Computed values

In the lab, unstrained CdTe (F-43m) shows a band gap of 1.5 eV (bulk).
Task: estimate the GLLB-SC result for zinc-blende cadmium(II) telluride (+1% isotropic strain within the (001) plane).
Answer: computed minimum direct band gap 1.356 eV

Experiment gives unstrained AlP (F-43m) a smallest direct gap of 3.62 eV.
Task: estimate the GW (G₀W₀@LDA) result for zinc-blende aluminum monophosphide (F-43m, No. 216) (uniaxial strain ε = +1% along [001]).
Answer: computed minimum direct band gap 3.925 eV

Task: estimate the HSE result for delta-HAlO2 (Pmn2_1, No. 31).
Answer: computed minimum direct band gap 8.023 eV

In the lab, unstrained SiC (3C, F-43m) shows a smallest direct gap of 5.8 eV (X5v-X1c critical point transition, assigned with band calculation, reflectivity).
Task: estimate the LDA result for 3C-carborundum (+3% isotropic strain within the (110) plane).
Answer: computed minimum direct band gap 4.140 eV

Experimentally, unstrained In0.5Ga0.5P (alloy, F-43m) has a band gap of 1.98 eV.
Q: What does HSE06@PBE give for CuAu-ordered In0.5Ga0.5P ((001) in-plane biaxial strain of +3%, no out-of-plane cell relaxation)?
A: The computed minimum direct band gap is 1.387 eV.

In the lab, unstrained KTaO3 (Pm-3m) shows a smallest direct gap of 4.15 eV (295 K, spectroscopic ellipsometry).
Q: What does LDA (VWN) give for perovskite potassium metatantalate ((001) in-plane biaxial strain of +2%, no out-of-plane cell relaxation)?
A: The computed minimum direct band gap is 2.573 eV.

When InP (F-43m) at ambient pressure is measured, the band gap is 1.35 eV (300 K).
Q: What does GW (G₀W₀@PBE) give for zinc-blende InP (F-43m) (at 6 GPa)?
A: The computed minimum direct band gap is 1.681 eV.

Task: estimate the GW (G₀W₀@LDA) result for Al2 Ga1 P3 (P3m1, No. 156).
Answer: computed minimum direct band gap 2.958 eV

Task: estimate the GLLB-SC result for Ca2AsI (R-3m).
Answer: computed minimum direct band gap 3.274 eV

Q: What does GW (G₀W₀@PBEsol) give for antifluorite sodium monoxide?
A: The computed minimum direct band gap is 3.751 eV.

In the lab, MgZnO2 (alloy, P63mc) shows a band gap of 4.5 eV (film).
Q: What does GW (G₀W₀@PBE) give for MgZnO2 (R-3m)?
A: The computed minimum direct band gap is 4.946 eV.

In the lab, unstrained SnS2 (CdI2 type (C6), P-3m1) shows a smallest direct gap of 2.88 eV (direct transition, optical absorption).
Q: What does B3LYP give for berndtite (stannic sulfide) (P-3m1, No. 164) (-1.5% isotropic strain within the (0001) plane)?
A: The computed minimum direct band gap is 3.100 eV.

Q: What does HSE06@PBE give for α-dilithium oxide?
A: The computed minimum direct band gap is 7.152 eV.

Task: estimate the PBE0@PBE result for B1 Ga1 P1 Sb1 (P3m1, No. 156).
Answer: computed minimum direct band gap 2.210 eV

In the lab, LiO (P63/mmc) shows an optical gap of 3.0 eV (powder, 295 K, UV/Vis diffuse reflectance).
Task: estimate the GW (G₀W₀@PBE) result for Föppl-structure dilithium peroxide.
Answer: computed minimum direct band gap 5.326 eV

Experimentally, BP (F-43m) has a smallest direct gap of 4.25 eV (film, photo- and electroreflectance).
Q: What does GGA-PBEsol give for zinc-blende boron monophosphide (F-43m, No. 216) (-4.5% isotropic strain within the (111) plane)?
A: The computed minimum direct band gap is 2.503 eV.